Computed values

NbLaBa2O6 [I4/m, tetragonal]
functional: DFT-LDA
calculated band gap: 3.1 eV

ordered Mg0.2Hg0.8Te [R3m, rhombohedral], lattice fixed to that of CdHg4Te5
functional: HISS
calculated band gap: 0.6 eV

BeCd3Te4 [P3m1]
functional: r2SCAN meta-GGA
calculated band gap: 1.5 eV

ordered In0.6Al0.4Sb0.4As0.6 [R3m, rhombohedral], +2% uniaxial deformation along [1-100], cell otherwise fixed
functional: r2SCAN meta-GGA
calculated band gap: 0.0 eV

NbGaBr6 [R-3]
functional: r2SCAN meta-GGA
calculated band gap: 0.8 eV

HfIn2Al [I-4m2]
functional: AM05
calculated band gap: 0.0 eV

hcp elemental lead [P6_3/mmc, hexagonal], hcp (A3) input geometry
functional: HSE06 hybrid DFT
calculated band gap: 0.0 eV
measured: Pb (Fm-3m): band gap 0 eV (a metal, no gap)

Ga4AsBi3 [I-42m], on the lattice of Ga4AsSb3
functional: HSE06 hybrid DFT
calculated band gap: 0.0 eV

In2Al3GaAs4P2 [Cm]
functional: GW (G0W0 from r2SCAN)
calculated band gap: 1.5 eV

PbTl2HgCl4 [C2/m, monoclinic], (100) in-plane biaxial strain of -2%
functional: r2SCAN meta-GGA
calculated band gap: 2.2 eV

Al2SrTe4 [I422, tetragonal]
functional: r2SCAN+D3(BJ)
calculated band gap: 1.9 eV

MgAg2SnSe4 [P-42m], +3% uniaxial strain along [001]
functional: HSE06 hybrid DFT
calculated band gap: 1.0 eV

Ir3CoSb4Te4 [R3, rhombohedral], (0001) in-plane biaxial strain of -1.2%
functional: HSE03
calculated band gap: 0.9 eV

Si2Cl [R-3m, rhombohedral]
functional: DFT-LDA
calculated band gap: 0.9 eV

TaLuSe4 [P2/c, monoclinic], -3% uniaxial deformation along [010], cell otherwise fixed
functional: DFT (PBEsol)
calculated band gap: 0.4 eV

AlIn2Cu3O6 [C2/m, monoclinic]
functional: TPSSh
calculated band gap: 1.6 eV

Ca4ClF7 [Pm, monoclinic]
functional: HSE06 hybrid DFT
calculated band gap: 7.3 eV

Li3BrICl [Cc, monoclinic], (100) in-plane biaxial strain of +0.75%
functional: evGW@r2SCAN
calculated band gap: 7.6 eV

Hf6NiSb2 [P-62m]
functional: r2SCAN meta-GGA
calculated band gap: 0.0 eV

SrV2O6 [C2/m], +0.8% biaxial strain in the (010) plane
functional: r2SCAN+D3(BJ)
calculated band gap: 2.8 eV

SnPbS2 [R-3m, rhombohedral], (0001) plane strained biaxially by +1.5%, remaining dimensions unchanged
functional: r2SCAN0
remark: doubtful
calculated band gap: 0.9 eV
measured: unstrained SnPbS2 (Pnma): optical gap 1.05 eV

titanium(IV) oxide [Pna2_1, orthorhombic], +1% uniaxial strain parallel to [010]
functional: HISS
calculated band gap: 5.8 eV
measured: unstrained TiO2 (phase not stated): band gap 3.2 eV

Zr3S3Se2Te [Cm, monoclinic], (001) in-plane biaxial strain of +1.5%
functional: DFT-LDA
remark: doubtful: the gap is so narrow that the bands may be crossed or inverted
calculated band gap: 0.1 eV

V2TaS5Se [P3m1, trigonal]
functional: DFT (PBEsol)
calculated band gap: 0.0 eV